DFT results

Crystal	Symmetry	Functional	Volume [Å3/atom]	experimental value
Ta2NbC3	C2/m, No. 12	PET-MAD-S 1.6 (machine-learned potential)	11	-
LiBiO3	R-3c	MACE-MPA-0+D3(BJ) (machine-learned potential)	12	-
Cs2Pt3S2Se2	Fmm2, No. 42	MACE-MPA-0+D3(BJ) (machine-learned potential)	27	-
rock-salt HfN	Fm-3m, No. 225	DFT (PBEsol)	11	volume 11.53 Å³/atom (diffraction)